rhombohedral GeVF6 (space group #148)
functional: r2SCAN+U
computed E_g: 2.18 eV

orthorhombic CuNiCl3 (space group #36)
functional: r2SCAN+U
computed E_g: 1.01 eV

orthorhombic CaPt(CN)2 (space group #71)
functional: r²SCAN
computed E_g: 0.71 eV

cubic MgCoRh2 (space group #225)
functional: GGA-PBE
computed E_g: 0.00 eV

NaSrTaO4 (space group P4/nmm)
functional: HSE06
computed E_g: 3.61 eV

TlInTe2 (space group I-4m2)
functional: HSE06
computed E_g: 0.88 eV
observed: TlInTe2 (I4/mcm): band gap = 0.86 eV (indirect)

orthorhombic lithium thiogallate
functional: HSE06
computed E_g: 4.25 eV
observed: optical gap = 4.02 eV (at 80 K, from a Tauc plot of absorption, on a single crystal)

CaPt2Be (space group P63/mmc)
functional: r2SCAN+rVV10
computed E_g: 0.00 eV

monoclinic Cs2Ag2BeP2 (space group #12)
functional: HSE06
computed E_g: 2.61 eV

monoclinic Cs2Zn3S4 (space group #13)
functional: HSE06
computed E_g: 3.89 eV

rhombohedral PbFeF6 (space group #148)
functional: r2SCAN+U
computed E_g: 0.00 eV

monoclinic Rb2ZnSiTe4 (space group #5)
functional: HSE06
computed E_g: 2.33 eV

cubic Sr4Fe3SnO12 (space group #204)
functional: GGA-PBE
computed E_g: 0.00 eV

orthorhombic ZrI2Br (space group #38)
functional: HSE06
computed E_g: 1.11 eV

orthorhombic CuAuIBr (space group #67)
functional: HSE06
computed E_g: 1.87 eV

tetragonal Ba2EuO2I2 (space group #139)
functional: r2SCAN+rVV10
computed E_g: 0.00 eV

cubic rubidium hexabromotellurate
functional: HSE06
computed E_g: 2.42 eV
observed: optical gap = 2.0 eV (300 K, diffuse reflectance)

triclinic cadmium pyroborate (Cd2B2O5) (space group #2)
functional: HSE06
computed E_g: 4.32 eV

monoclinic ordered LaGa0.5Al0.5O3 (space group #12)
functional: HSE06
computed E_g: 5.32 eV

NpMn2Ge2 (space group I4/mmm)
functional: GGA-PBE
computed E_g: 0.00 eV

KBaCd3Bi4 (space group Cmc21)
functional: r2SCAN+rVV10
computed E_g: 0.00 eV

monoclinic Na2NiFe2O5 (space group #10)
functional: r2SCAN+U
computed E_g: 1.89 eV

Mg2OF2 (space group P-3m1)
functional: r2SCAN+rVV10
computed E_g: 5.99 eV

SrSiF6 (space group P42/mcm)
functional: HSE06
computed E_g: 9.76 eV